Calculated properties

## Sb2SeTe2 in R3m, freestanding sheet, 2-layer
vdW-DF-cx results
theoretical bandgap energy: 0.35 eV
lab value: bulk Sb2SeTe2 (alloy, R-3m): band gap 0.42 eV (98 K, FTIR)